Simulation summary

crystal, space group, case, method, remark, volume [Å³/atom], observed
Sr3CdNb2O9, P-3m1, -, DFT (PBE), -, 14.3, -
AlSi2NbO8, "I-4m2, tetragonal", -, DFT (PBE), -, 9.9, -
In3Al3N4As2, "P3m1, trigonal", (0001) in-plane biaxial strain of +1.5%, r2SCAN meta-GGA, -, 17.1, -
LiBS2, "P3m1, trigonal", -, rev-vdW-DF2, -, 15.1, -
LaMnZn2, "P4/mmm, tetragonal", (001) in-plane biaxial strain of -2.25%, DFT (PBEsol), -, 18.0, -
Mo3ReS8, Pmm2, -, GFN1-xTB (tight binding), doubtful: it relaxed to a cell whose proportions differ from the given one's by over 8%, 17.7, -
PbHfO2S, "P4/mmm, tetragonal", -, DFT (PBEsol), -, 17.2, -
V2TaMoO8, "Cmmm, orthorhombic", -, DFT (PBE), -, 11.0, -
HfZrO4, Cmmm, -1.5% biaxial strain in the (001) plane, PET-OMat-S (machine-learned potential), -, 12.6, -
Cu2Al5, "P6_3/mmc, hexagonal", -, DFT (PBE), -, 15.2, -
GeTe, "Pnma, orthorhombic", -, DFT (PBE), -, 29.0, GeTe (Fm-3m): volume = 27.27 Å³/atom (diffraction)
ScGaO3, "R3c, rhombohedral", (0001) in-plane biaxial strain of -2%, DFT (PBE), -, 10.8, -